Calculated properties

In experiments on Sb4Se3S3 (alloy, Pnma), the band gap is 1.33 eV (nanostructure, optical absorption). According to hybrid DFT (HSE06), Sb4Se3S3 (Pmc21) has a computed Eg of 1.49 eV.

At the DFT (r2SCAN) level, CaZrRh4 (F-43m) shows a computed Eg of 0.00 eV.